{"formula": "ordered Zr₀.₅Hf₀.₅V₂", "sg": "F4̄3m", "xc": "DFT (PBEsol)", "remark": "without LO-TO splitting", "highest phonon wavenumber at q = 0 (without LO–TO splitting) [1/cm]": 261}
{"formula": "WK₂O₄", "sg": "I4̄2m", "xc": "MACE-MPA-0 (machine-learned potential)", "remark": "without LO-TO splitting", "highest phonon wavenumber at q = 0 (without LO–TO splitting) [1/cm]": 849, "lab value": "WK2O4 (C2/m): highest zone-centre phonon 927 cm⁻¹ (powder, Raman spectroscopy)"}